monoclinic S₃Zr in No. 11, sheet, N = 2 layers by HISS => calculated lowest direct bandgap 2.401 eV [measured: bulk S3Zr (ZrSe3 type, P21/m): smallest direct gap = 2.57 eV (single crystal, E perpendicular to b, optical absorption)]
monoclinic S₄Sb₆Te₅ in No. 12, sheet, 1 ML by r²SCAN+D3(BJ) => calculated lowest direct bandgap 1.006 eV
rhombohedral Se₂Zr in No. 166, sheet, 1 ML by HSE06+D3 => calculated lowest direct bandgap 1.906 eV, mh* (harmonic average over directions) 0.194 mₑ [measured: bulk Se2Zr (P-3m1): smallest direct gap = 1.61 eV]
monoclinic Ge₂Lu₂O₇ (110) in No. 12, t_film = 5.4 Å by hybrid DFT (HSE06) => calculated lowest direct bandgap 5.030 eV
monoclinic AsGa₂P (010) in No. 11, t_film = 17.6 Å by HSE12 => calculated lowest direct bandgap 1.602 eV [measured: GaP0.5As0.5 (alloy, F-43m): smallest direct gap = 2.04 eV (polycrystal, 1e+17 carriers per cm³, 300 K, electroreflectance)]
trigonal C₄MoSiW₂ (112̄0) in No. 156, t_film = 4.7 Å by HISS+SOC => calculated lowest direct bandgap 0.523 eV
Sr2BeP2 in Cmc21, (100) surface, 5.9 Å film by hybrid DFT (HSE06) => calculated lowest direct bandgap 1.528 eV
Cd4HgS2Se3 in R3m by HSE12 => calculated lowest direct bandgap 1.272 eV